Calculated properties

Compound  Space group  Method  Remark  Calculated band gap [eV]  measured
gadolinium sesquioxide  P-1  DFT-r2SCAN  -  4.07  Gd2O3 (Ia-3): band gap 5.3 eV (approximate)
As1 Li1 O5 Si1  P321  DFT-HSE06  -  4.47  -
Y2WO6  P2/c  r2SCANh  -  4.65  -
F4 Ga2 O1  P-1  DFT-HSE06  -  5.35  -
O6 Ru1 Ti1 Y1  C2/m  DFT-HSE06  -  2.74  -
Mg1 Sb2 Te4  R-3m  DFT-HSE06  -  0.56  -
Ag6 Cd3 S3 Sb4 Se9  R3  DFT-HSE06  -  1.48  -
rutile-type magnesium dihydride  -  DFT-HSE06  -  4.84  -
P4 Pd3 S2  Pbca  DFT-HSE06  -  1.52  -
Mg2HgZn2Se5  I-4m2  DD-r2SCANH with spin-orbit coupling  -  2.23  -
niningerite (magnesium monosulfide)  -  DFT-r2SCAN  -  3.45  -
alpha-V2O5  Pmmn  an optimally tuned hybrid  -  3.45  optical gap 2.35 eV (layered bulk V2O5, optical measurement from earlier literature)
rutile GeO2  P42/mnm  B3LYP  -  3.65  band gap 4.68 eV (rutile)
F5 Ga1 Zn1  P-1  DD-r2SCANH with spin-orbit coupling  -  10.23  -
Ag1 Al1 As2 K2  Cmce  DFT-HSE06  -  1.30  -
O5 Ti1 W1  P21/c  DFT-HSE06  -  3.88  -
CsAlO2  Fd-3m  r2SCAN0  -  7.57  -
Nb6V3O11  Cm  r2SCAN+U  -  0.78  -
F2 O3 Ti2  Immm  DFT-HSE06  -  3.85  -
Ba4Mg2B3C9O15N9  R3  DD-r2SCANH with spin-orbit coupling  -  7.43  -
Cs1 Sb1 Te4  P21/c  DFT-HSE06  -  0.38  -
AlCrV2O8  C2/m  r2SCAN+U  -  2.56  -
Bi2 O12 Sr2 Ti3 Zn1  Cmm2  DFT-HSE06  -  3.89  -
stibnite Sb2S3  Pnma  r2SCAN+rVV10  -  1.47  band gap 1.7 eV (orthorhombic stibnite, single crystal, optical absorption)
Ag7 Ge2 Ru6 Si3  P4/mmm  DFT-r2SCAN  -  0.00  -
ScInSe3  Fddd  DFT-HSE06  -  1.58  -
Sn3Ge5Si2O20  Cmm2  HSEsol  -  3.91  -
TmYO2Cl2  P3m1  r2SCAN+D4  4f levels left out  4.82  -
ordered Mg0.2Zn0.8O  P3m1  DFT-HSE06  -  2.72  Mg0.2Zn0.8O (alloy, wurtzite, P63mc): optical gap 3.75 eV (film, 300 K, nominal composition, Mg fraction 0.1725 by EDX, Tauc plot of absorption)
AgScSe2  R-3m  DFT-HSE06  -  1.92  -
As2 Ba2 I1 La1  P-3m1  DFT-HSE06  -  1.17  -
Ca1 Cu1 Li1 S4 Si1  P21/c  DD-RSH-CAM with spin-orbit coupling  -  4.49  -